{"formula": "Re2 Ti1", "sg": "I4/mmm", "xc": "r2SCAN", "energy of formation [eV per atom]": -0.40}
{"formula": "Ba1 Ge2 S5", "sg": "Fd-3m", "xc": "r2SCAN+rVV10", "energy of formation [eV per atom]": -1.00}
{"formula": "Mo1 O3", "sg": "Pmc2_1", "xc": "r2SCAN", "energy of formation [eV per atom]": -2.06, "measured": "Mo1 O3 (Pnma): formation enthalpy -745.3 kJ/mol, or -1.931 eV/atom (298 K, Kubaschewski thermochemical tables)"}
{"formula": "Au1 Cu1 Mn3", "sg": "P4/nmm", "xc": "r2SCAN", "energy of formation [eV per atom]": -0.21}
{"formula": "K3Sm(BO3)2", "sg": "Pnma", "xc": "r2SCAN", "energy of formation [eV per atom]": -2.68}
{"formula": "Rb2Pd3Te4", "sg": "Fddd", "xc": "r2SCAN", "energy of formation [eV per atom]": -0.73}
{"formula": "Pd2 Re1 Ta2", "sg": "I4/mmm", "xc": "r2SCAN", "energy of formation [eV per atom]": -0.44}
{"formula": "MgIn2Te4", "sg": "I-42m", "xc": "r2SCAN+rVV10", "energy of formation [eV per atom]": -0.60}
{"formula": "AgAlTe2", "sg": "I-42d", "xc": "r2SCAN", "energy of formation [eV per atom]": -0.44}
{"formula": "PtSnTe", "sg": "Pca21", "xc": "r2SCAN", "energy of formation [eV per atom]": -0.56}
{"formula": "ordered Ba0.5Sr0.5C2", "sg": "C2", "xc": "r2SCAN", "energy of formation [eV per atom]": -0.11}
{"formula": "Ba1 K3 Mg1 Si1", "sg": "P4/nmm", "xc": "r2SCAN", "energy of formation [eV per atom]": -0.20}
{"formula": "F20 K5 V3", "sg": "P-1", "xc": "r2SCAN", "energy of formation [eV per atom]": -3.04}
{"formula": "C4H4O2N4", "sg": "Fmmm", "xc": "HSE06+D3", "energy of formation [eV per atom]": -0.37}
{"formula": "Hf3Zr3IrAl2", "sg": "P-62m", "xc": "r2SCAN", "energy of formation [eV per atom]": -0.52}
{"formula": "Bi1 Te1 Th1", "sg": "P4/nmm", "xc": "optB86b-vdW", "energy of formation [eV per atom]": -0.93}